Computed values

* rhombohedral iron palladium (FePd) in R-3m: MEAM (force field) cell volume per atom 14 Å³ per atom
* Ti3NbN4 in P4/mmm: DFT (PBE) cell volume per atom 10 Å³ per atom
* rhombohedral CaCu₂ZrSn₂ in R3m: DFT (PBE) cell volume per atom 22 Å³ per atom
* trigonal ordered InAs₀.₅P₀.₅ in P3m1, +1% equibiaxial strain in (0001): DFT (PBEsol) cell volume per atom 27 Å³ per atom
* trigonal ordered W₀.₅Mo₀.₅S₁.₅Se₀.₅ in P3m1, -1.6% equibiaxial strain in (0001): GFN1-xTB (tight binding) (remark: doubtful: it relaxed to a cell whose proportions differ from the given one's by over 8%) cell volume per atom 17 Å³ per atom
* orthorhombic Ag₂CuSn in Pmm2, -0.5% strain applied along the [001] axis: DFT (PBEsol) cell volume per atom 17 Å³ per atom
* cubic Ti₆Ni₇Ga₁₆ in Fm-3m, under 6 GPa: DFT (PBEsol) cell volume per atom 13 Å³ per atom
* orthorhombic ordered NbW₀.₅Mo₀.₅Se₄ in Pmm2, +0.5% equibiaxial strain in (010): GFN1-xTB (tight binding) cell volume per atom 19 Å³ per atom
* hexagonal AlBNP in P-6m2, under 1 GPa: PET-MAD-S 1.6+D3(BJ) (machine-learned potential) cell volume per atom 15 Å³ per atom
* tetragonal MnFe₂Co₃ in P4/mmm: DFT (PBE) cell volume per atom 11 Å³ per atom
* hexagonal LaIr₃Si₂ in P6/mmm: DFT (PBEsol) cell volume per atom 17 Å³ per atom
* cubic lithium sulfide (Li₂S) in Fm-3m, under 4 GPa: DFT (PBE) cell volume per atom 14 Å³ per atom; vs measured: Li2S (Fm-3m) at ambient pressure: volume = 15.62 Å³/atom (diffraction)